How well do first-principles methods describe SrSi2 (I41/amd)?

Density: calculated: DFT-LDA 3.69 g/cm³ | lab: 3.51 g/cm³ (α-ThSi2 type, high-pressure high-temperature synthesised form, X-ray diffraction)
Volume: calculated: SevenNet-l3i5 (machine-learned potential) 22.9 Å³/atom; MACE-MPA-0 (machine-learned potential) 22.7 Å³/atom; DFT-LDA 21.52 Å³/atom | lab: 22.63 Å³/atom (diffraction)
Lattice constant c: calculated: DFT-LDA 13.63 Å | lab: 13.83 Å (α-ThSi2 type)
Lattice constant a: calculated: DFT-LDA 4.348 Å | lab: 4.429 Å (diffraction); 4.438 Å